Computed values

Within revPBE, Rb₂PdC₂ (space group P3̄m1) is found to have a calculated band gap of 1.6 eV. When Rb2PdC2 (P-3m1) is measured, the optical gap is 2.77 eV (at the absorption edge's inflection point, at an unstated temperature, by diffuse reflectance, on a powder).
PdNiGeSi (space group Pm) was studied in r²SCAN, where its density of electronic states g(E) within roughly 0.4 eV on either side of the Fermi level equals 0.271 states/eV per atom.
ordered InAs₀.₅Sb₀.₅ (space group P4̄m2) (pressurized to 4.5 GPa) was studied in PBE, where its atomic volume equals 30 Å³/atom.
Within PBE, ordered CdS₀.₂₅Se₀.₂₅Te₀.₅ (space group P3m1) is found to have a formation enthalpy of -0.5 eV/atom.
Within r²SCAN, an isolated sheet of VAsCl (fixed VAsBr cell) is found to have a density of electronic states g(E) within roughly 0.2 eV on either side of the Fermi level of 1.050 states/eV per atom, a degree of spin polarisation around EF of 99.37 % and a highest spin moment of any atom of 1.093 μB.
Within SevenNet-0 (machine-learned potential), ordered Ta₀.₅Nb₀.₅Co₃ (space group P4/mmm) is found to have an atomic volume of 12 Å³/atom.
Fe₅Co₂Pd₃ (space group P4/mmm) was studied in PBE, where its magnetic moment equals 1.9 μB/atom.
Sc₂GaAl₂P₅ (space group Imm2) was studied in PBEsol, where its formation enthalpy equals -0.6 eV/atom.
LuSi₂TaO₈ (space group I4̄) (+2.4% biaxial strain parallel to (001)) was studied in PBE, where its E_strained − E_unstrained equals 15.72 meV/atom and its mean in-plane stress σ∥ (positive = tensile) equals 10.53 GPa.
Within PET-MAD-S 1.6 (machine-learned potential), ordered Hf₀.₄Ti₀.₆N (space group C2/m) is found to have an atomic volume of 10 Å³/atom.
Sc3GaAl2N6 (space group Cm) (+2.25% shear strain between [100] and [001]) was studied in MACE-MPA-0 (machine-learned potential), where its E_strained − E_unstrained equals 1.574 meV/atom and its shear stress τ equals 1.777 GPa.
aluminum orthotantalate (space group Cmc2₁) (pressurized to 5 GPa) was studied in PBE, where its calculated band gap equals 3.1 eV.
Within r²SCAN, ordered Hf₀.₂₅Zr₀.₅Ti₀.₂₅Si (space group Pmm2) (pressurized to 6 GPa) is found to have an atomic volume of 16 Å³/atom.
Within MACE-MPA-0 (machine-learned potential), LaYLu₂O₆ (space group P3̄m1) is found to have a GH of 58.73 GPa, an isotropic Young's modulus in the Voigt–Reuss–Hill (VRH) scheme of 154.4 GPa, an elastic stiffness c11 of 231.4 GPa, an elastic stiffness c12 of 128.0 GPa, an elastic stiffness c13 of 84.53 GPa and an elastic stiffness c33 of 205.3 GPa.
Within MACE-MPA-0+D3(BJ) (machine-learned potential), diantimony triselenide (space group Pnma) (+3% [010] uniaxial strain) is found to have an E_strained − E_unstrained of 2.921 meV/atom and a uniaxial stress σ (positive in tension) of 1.135 GPa.
Within LDA, LaTaCoAu (space group Amm2) (remark: doubtful: it includes the strain energy of another functional's geometry) is found to have a formation enthalpy of 0.0 eV/atom.
Ni3Ag3Sn2 (space group Pmm2) (on the lattice of Ni3Pd3Sn2) was studied in PBE, where its density of electronic states g(E) within roughly 0.2 eV on either side of the Fermi level equals 0.544 states/eV per atom.
PbTiO₂Te (space group Pmm2) was studied in SevenNet-l3i5 (machine-learned potential), where its atomic volume equals 22 Å³/atom.
CsPbFBr₂ (space group P4/mmm) (-0.75% [110] uniaxial strain) was studied in LDA, where its calculated band gap equals 1.4 eV.
Within PBE, α-magnesium dihydride (space group P4₂/mnm) (pressurized to 16 GPa) is found to have a volume strain εV of -19.93 %.
ordered Sc₀.₅Ga₀.₅N (space group R3̄m) (-1% biaxial strain parallel to (0001)) was studied in PBE, where its lattice constant a equals 3.110 Å, its c equals 15.02 Å, its D_calc equals 5.650 g cm⁻³, its mean nearest-neighbour distance equals 2.176 Å, its shortest Sc–neighbor distance in the first coordination shell equals 2.216 Å and its longest Sc bond length in the first coordination shell equals 2.216 Å.
Within LDA, TiZn₂ Laves phase is found to have a magnetic moment of 0.3 μB/atom.
Al (space group Im-3m) was studied in r²SCAN+D3(BJ), where its atomic volume equals 16 Å³/atom. Experiment gives Al (Fm-3m) a volume of 16.60 Å³/atom (diffraction).
SrTaP₂Cl (space group Ima2) (+2.4% biaxial strain parallel to (001)) was studied in PBEsol, where its lattice constant a equals 9.987 Å, its b-axis lattice constant equals 7.107 Å, its c equals 6.500 Å, its D_calc equals 5.269 g cm⁻³, its mean nearest-neighbour distance equals 2.519 Å and its shortest Sr–neighbor distance in the first coordination shell equals 2.950 Å.
ordered W₀.₅Mo₀.₅O₃ (space group Cmm2) (+1.5% [010] uniaxial strain) was studied in SevenNet-l3i5 (machine-learned potential), where its atomic volume equals 15 Å³/atom.
Within GFN1-xTB (tight binding), Ga₇PAs₅Sb (space group R3m) is found to have a wavenumber of the lowest-lying optical phonon at the Brillouin zone centre (negative if imaginary) of 22.74 cm⁻¹.
Within PBEsol, InAg₇Se₄ (space group C2/m) is found to have an atomic volume of 23 Å³/atom.
Within PBEsol, Cr₂SbTe (space group P6̄m2) (-2.4% biaxial strain parallel to (0001)) is found to have a density of electronic states g(E) within roughly 0.2 eV on either side of the Fermi level of 0.612 states/eV per atom, an average Fermi velocity of 3.890 10⁵ m/s, a degree of spin polarisation around EF of 29.06 %, a highest spin moment of any atom of 2.890 μB, an E_strained − E_unstrained of 10.84 meV/atom and a mean in-plane stress σ∥ (positive = tensile) of -3.596 GPa.
NiAg (space group R3̄m) (+1.5% [0001] uniaxial strain) was studied in SevenNet-l3i5 (machine-learned potential), where its atomic volume equals 15 Å³/atom.
Sc4GaN5 (space group R-3m) was studied in PBEsol, where its calculated band gap equals 0.3 eV.
Within AM05, L12 Ni₃Ge (pressurized to 4 GPa) is found to have an average Fermi velocity of 1.636 10⁵ m/s.
Within PET-OMAD-S (machine-learned potential), Ti2PdZn (space group P4/mmm) (-3% biaxial strain in the (001) plane, other dimensions held) (remark: doubtful: it relaxed to a cell whose proportions differ from the given one's by over 8%; without LO-TO splitting) is found to have a maximum zone-center phonon frequency (no LO-TO splitting) of 293 cm⁻¹.